Q: What does r2SCAN give for Ag₂B in P6₃/mmc?
A: The density is 8.822 g/cm³, the mean distance to the nearest neighbour is 2.291 Å, the lattice constant a is 3.053 Å, the lattice constant c is 10.56 Å and the mean distance from Ag to its 3 nearest neighbours is 2.291 Å.

Q: What does r2SCAN give for WNi₄ in Immm?
A: The density is 12.03 g/cm³, the mean distance to the nearest neighbour is 2.461 Å, the lattice constant a is 2.582 Å, the lattice constant b is 3.566 Å, the lattice constant c is 12.55 Å and the mean distance from W to its 12 nearest neighbours is 2.557 Å.

Q: What does r2SCAN give for Ag₈InSbBi₂ in P-4m2 (2 + 2 superlattice)?
A: The density is 9.924 g/cm³, the mean distance to the nearest neighbour is 2.938 Å, the lattice constant a is 5.635 Å, the lattice constant c is 15.99 Å, the mean distance from Sb to its 16 nearest neighbours is 3.375 Å and the mean distance from In to its 16 nearest neighbours is 3.324 Å.

Task: estimate the r2SCAN result for Ta₄Pt₄SiGe₃ in Pm.
Answer: density 15.34 g/cm³, mean distance to the nearest neighbour 2.500 Å, lattice constant a 6.518 Å, lattice constant b 3.841 Å, lattice constant c 7.568 Å and β of the conventional cell 90.39 °

Task: estimate the HSE06 result for In2Ga2P2AsSb in C2 (3 + 3 superlattice).
Answer: density 5.101 g/cm³, mean distance to the nearest neighbour 2.500 Å, lattice constant a 8.311 Å, lattice constant b 35.43 Å, lattice constant c 5.881 Å and β of the conventional cell 134.9 °

Q: What does r2SCAN give for TaNbCrMoC₂ in P3m1 (1 + 1 superlattice)?
A: The density is 9.825 g/cm³, the mean distance to the nearest neighbour is 2.098 Å, the lattice constant a is 3.059 Å, the lattice constant c is 9.296 Å, the mean distance from Mo to its 3 nearest neighbours is 2.110 Å and the mean distance from Cr to its 3 nearest neighbours is 2.013 Å.

Task: estimate the PBEsol result for AuAlSn in P4₂/mmc (1 + 1 superlattice).
Answer: density 8.837 g/cm³, mean distance to the nearest neighbour 2.756 Å, lattice constant a 4.436 Å, lattice constant c 6.543 Å, mean distance from Al to its 4 nearest neighbours 2.756 Å and mean distance from Sn to its 4 nearest neighbours 2.756 Å

Task: estimate the PBEsol result for MoWFe₂Pt₄ in P4/mmm (1 + 1 superlattice).
Answer: density 17.12 g/cm³, mean distance to the nearest neighbour 2.687 Å, lattice constant a 2.711 Å, lattice constant c 15.46 Å, mean distance from W to its 12 nearest neighbours 2.748 Å and mean distance from Mo to its 12 nearest neighbours 2.746 Å

Q: What does PBEsol give for MnVFeSi in Pmm2 (2 + 2 superlattice) (remark: doubtful)?
A: The density is 6.910 g/cm³, the mean distance to the nearest neighbour is 2.436 Å, the lattice constant a is 3.991 Å, the lattice constant b is 4.024 Å, the lattice constant c is 5.680 Å and the mean distance from Mn to its 8 nearest neighbours is 2.460 Å.

Q: What does r2SCAN give for W₂IrPt in Pmm2 (3 + 3 superlattice)?
A: The density is 20.73 g/cm³, the mean distance to the nearest neighbour is 2.722 Å, the lattice constant a is 2.760 Å, the lattice constant b is 13.42 Å, the lattice constant c is 4.897 Å and the mean distance from Pt to its 12 nearest neighbours is 2.785 Å.

Task: estimate the PBEsol result for VFe₂Ni₂ in C2/m (remark: not the ground state; doubtful).
Answer: density 8.502 g/cm³, mean distance to the nearest neighbour 2.463 Å, lattice constant a 7.811 Å, lattice constant b 3.504 Å, lattice constant c 5.548 Å and β of the conventional cell 133.9 °

Q: What does r2SCAN give for ZrPdPtSiGe in C222 (1 + 1 superlattice)?
A: The density is 9.907 g/cm³, the mean distance to the nearest neighbour is 2.511 Å, the lattice constant a is 5.655 Å, the lattice constant b is 10.25 Å, the lattice constant c is 5.709 Å and the mean distance from Si to its 5 nearest neighbours is 2.405 Å.

Q: What does r2SCAN give for Pt₆AgAu in P4/mmm (2 + 2 superlattice)?
A: The density is 19.46 g/cm³, the mean distance to the nearest neighbour is 2.807 Å, the lattice constant a is 3.977 Å, the lattice constant c is 15.92 Å, the mean distance from Ag to its 12 nearest neighbours is 2.808 Å and the mean distance from Au to its 12 nearest neighbours is 2.818 Å.

Q: What does r2SCAN give for CsRbCaMgSb₂ in Pm (2 + 2 superlattice)?
A: The density is 3.745 g/cm³, the mean distance to the nearest neighbour is 3.340 Å, the lattice constant a is 8.776 Å, the lattice constant b is 5.156 Å, the lattice constant c is 10.31 Å and the β of the conventional cell is 90.14 °.

Q: What does r2SCAN give for Lu₆InPbC₂ in P4/mmm (2 + 2 superlattice)?
A: The density is 10.72 g/cm³, the mean distance to the nearest neighbour is 2.569 Å, the lattice constant a is 4.765 Å, the lattice constant c is 19.05 Å, the mean distance from Pb to its 12 nearest neighbours is 3.381 Å and the mean distance from In to its 12 nearest neighbours is 3.357 Å.

Task: estimate the PBEsol result for CaAu3Ga in I4mm.
Answer: density 11.38 g/cm³, mean distance to the nearest neighbour 2.634 Å, lattice constant a 4.192 Å, lattice constant c 11.64 Å and mean distance from Ca to its 18 nearest neighbours 3.487 Å

In experiments on AgGaS2 (chalcopyrite, I-42d), the density is 4.72 g/cm³ (X-ray).
Q: What does HSE06 give for AgGaS₂ in P-4m2?
A: The density is 4.626 g/cm³, the mean distance to the nearest neighbour is 2.368 Å, the lattice constant a is 3.755 Å, the lattice constant c is 6.152 Å and the mean distance from S to its 4 nearest neighbours is 2.432 Å.

Q: What does r2SCAN give for Co₂PtAl₃ in P4/mmm?
A: The density is 8.862 g/cm³, the mean distance to the nearest neighbour is 2.490 Å, the lattice constant a is 2.802 Å, the lattice constant c is 9.402 Å and the mean distance from Al to its 13 nearest neighbours is 2.642 Å.

Task: estimate the r2SCAN result for RuSi₂ in P4/mmm.
Answer: density 6.088 g/cm³, mean distance to the nearest neighbour 2.377 Å, lattice constant a 2.863 Å, lattice constant c 5.233 Å and mean distance from Ru to its 8 nearest neighbours 2.495 Å

Experimentally, MgSiAs2 (I-42d) has a = 5.908, c = 10.6 Å.
Task: estimate the HSE06 result for chalcopyrite MgSiAs2 in I-42d.
Answer: density 3.600 g/cm³, mean distance to the nearest neighbour 2.421 Å, lattice constant a 5.909 Å, lattice constant c 10.69 Å and mean distance from As to its 4 nearest neighbours 2.486 Å

Q: What does r2SCAN give for MgCo₂Zn₃SnSi in P3m1 (2 + 2 superlattice)?
A: The density is 6.784 g/cm³, the mean distance to the nearest neighbour is 2.480 Å, the lattice constant a is 4.099 Å, the lattice constant c is 16.32 Å, the mean distance from Si to its 3 nearest neighbours is 2.368 Å and the mean distance from Sn to its 3 nearest neighbours is 2.370 Å.

Q: What does r2SCAN give for Fe4Pt6CoNi in P4/mmm (2 + 2 superlattice)?
A: The density is 15.29 g/cm³, the mean distance to the nearest neighbour is 2.664 Å, the lattice constant a is 2.715 Å, the lattice constant c is 44.55 Å, the mean distance from Ni to its 12 nearest neighbours is 2.664 Å and the mean distance from Co to its 12 nearest neighbours is 2.678 Å.

Task: estimate the PBEsol result for MnCo₃Al₄ in P4/mmm.
Answer: density 6.102 g/cm³, mean distance to the nearest neighbour 2.455 Å, lattice constant a 2.819 Å, lattice constant c 11.63 Å and mean distance from Al to its 8 nearest neighbours 2.468 Å

Q: What does r2SCAN give for Sr₂Ag₄ZnGe₃ in P-4m2?
A: The density is 6.844 g/cm³, the mean distance to the nearest neighbour is 2.764 Å, the lattice constant a is 4.454 Å, the lattice constant c is 10.88 Å and the mean distance from Ag to its 4 nearest neighbours is 2.642 Å.

Measurements on SnNi3 (Pm-3m) find a = 3.734 Å (single crystal, single-crystal X-ray diffraction).
Task: estimate the PBEsol result for L12 SnNi₃ in Pm-3m.
Answer: density 9.837 g/cm³, mean distance to the nearest neighbour 2.601 Å, lattice constant a 3.678 Å and mean distance from Sn to its 12 nearest neighbours 2.601 Å

Task: estimate the r2SCAN result for Al3SbTe2 in I4/mmm.
Answer: density 5.205 g/cm³, mean distance to the nearest neighbour 2.861 Å, lattice constant a 4.093 Å, lattice constant c 17.44 Å and mean distance from Sb to its 6 nearest neighbours 2.872 Å

Q: What does r2SCAN give for Nb₂NiRu in P4/mmm (1 + 1 superlattice)?
A: The density is 9.641 g/cm³, the mean distance to the nearest neighbour is 2.729 Å, the lattice constant a is 4.009 Å, the lattice constant c is 3.704 Å, the mean distance from Ru to its 14 nearest neighbours is 2.898 Å and the mean distance from Ni to its 14 nearest neighbours is 2.898 Å.

Q: What does r2SCAN give for TaNbAl₆ in P4/mmm (1 + 1 superlattice)?
A: The density is 5.761 g/cm³, the mean distance to the nearest neighbour is 2.712 Å, the lattice constant a is 3.835 Å, the lattice constant c is 8.541 Å, the mean distance from Ta to its 12 nearest neighbours is 2.813 Å and the mean distance from Nb to its 12 nearest neighbours is 2.821 Å.

Q: What does r2SCAN+D3(BJ) give for LuScH₂Br₄ in P-3m1 (2 + 2 superlattice)?
A: The density is 5.580 g/cm³, the mean distance to the nearest neighbour is 2.464 Å, the lattice constant a is 3.656 Å, the lattice constant c is 27.84 Å, the mean distance from Lu to its 3 nearest neighbours is 2.111 Å and the mean distance from Sc to its 3 nearest neighbours is 2.111 Å.

Q: What does r2SCAN give for AgIn₃SbAsSe₂ in Pmm2 (1 + 1 superlattice)?
A: The density is 5.591 g/cm³, the mean distance to the nearest neighbour is 2.673 Å, the lattice constant a is 4.398 Å, the lattice constant b is 4.399 Å, the lattice constant c is 12.39 Å and the mean distance from Sb to its 4 nearest neighbours is 2.790 Å.

When VRu (Pm-3m) is measured, a = 2.99 Å (diffraction).
Task: estimate the r2SCAN result for CsCl-type VRu.
Answer: density 9.442 g/cm³, mean distance to the nearest neighbour 2.590 Å, lattice constant a 2.990 Å and mean distance from Ru to its 12 nearest neighbours 2.723 Å

Q: What does r2SCAN give for ScInAl₂Sb₄ in P3m1 (1 + 1 superlattice)?
A: The density is 5.008 g/cm³, the mean distance to the nearest neighbour is 2.707 Å, the lattice constant a is 4.303 Å, the lattice constant c is 14.49 Å, the mean distance from Sc to its 6 nearest neighbours is 3.038 Å and the mean distance from In to its 6 nearest neighbours is 3.078 Å.